Simulation summary

Q: What does DFT-LDA give for a sheet of BiSbSe3 (R3m, no. 160) (1-layer)?
A: The calculated minimum direct band gap is 1.017 eV.

Q: What does GGA-PBEsol give for the wurtzite ZnSe(10-10) surface (P63mc, no. 186) (thickness t = 10.3 Å)?
A: The calculated minimum direct band gap is 1.694 eV.
Experiment gives bulk ZnSe (wurtzite, P63mc) a band gap of 2.8 eV (0 K, direct).

Task: estimate the HSE06@PBE result for the Cs2PdC2(11-20) surface (P-3m1, no. 164) (thickness t = 5.7 Å).
Answer: calculated minimum direct band gap 1.906 eV

Task: estimate the HSE06 hybrid DFT result for the (11-20) surface of NaBiS2 (R-3m) (4.1 Å film).
Answer: calculated minimum direct band gap 3.300 eV
In the lab, NaBiS2 (alloy, Fm-3m) shows a band gap of 1.4 eV (nanostructure, optical absorption).

Q: What does HSE06 hybrid DFT give for the ordered Ga0.4Al0.6As(11-20) surface (Cm, no. 8) (thickness t = 6.0 Å)?
A: The calculated minimum direct band gap is 1.095 eV.

Task: estimate the HSE06 hybrid DFT result for the ordered InTe0.5S0.5(100) surface (Pmn21, no. 31) (thickness t = 4.2 Å).
Answer: calculated minimum direct band gap 1.805 eV

Task: estimate the HSE06@PBE result for the ordered ZnS0.5Se0.5(11-20) surface (R3m, no. 160) (thickness t = 3.9 Å).
Answer: calculated minimum direct band gap 3.713 eV

Task: estimate the HSE06@PBE result for the 2H-GaP(11-20) surface (thickness t = 3.8 Å).
Answer: calculated minimum direct band gap 2.764 eV
Experimentally, GaP (P63mc) has a band gap of 2.19 eV (nanostructure, film, 10 K, photoluminescence excitation).